formula & space group & case & method & result & experiment \\
\hline
BaZn$_2$Al & R$\bar{3}$m, no. 166 & - & HSE & density of states within about 0.2 eV of the Fermi level 0.525 states/eV per atom; mean Fermi velocity 6.005 10⁵ m/s & - \\
Ca$_2$RuZn$_6$ & P$\bar{3}$m1, no. 164 & (0001) facet, film 5.8 angstroms in thickness & GGA-PBEsol & density of states within about 0.2 eV of the Fermi level 0.597 states/eV per atom & - \\
WMo & Fd$\bar{3}$m, no. 227 & (111) facet, film 14.5 angstroms in thickness & LDA & density of states within about 0.2 eV of the Fermi level 0.535 states/eV per atom & - \\
UCuPO & P4/nmm, no. 129 & - & PBEsol+SOC & density of states within about 0.2 eV of the Fermi level 1.076 states/eV per atom; largest spin moment on one atom 1.464 μB; largest orbital moment on one atom, in size 1.709 μB & ordered moment = 2.42 μB (for U, 2 K, neutron powder diffraction) \\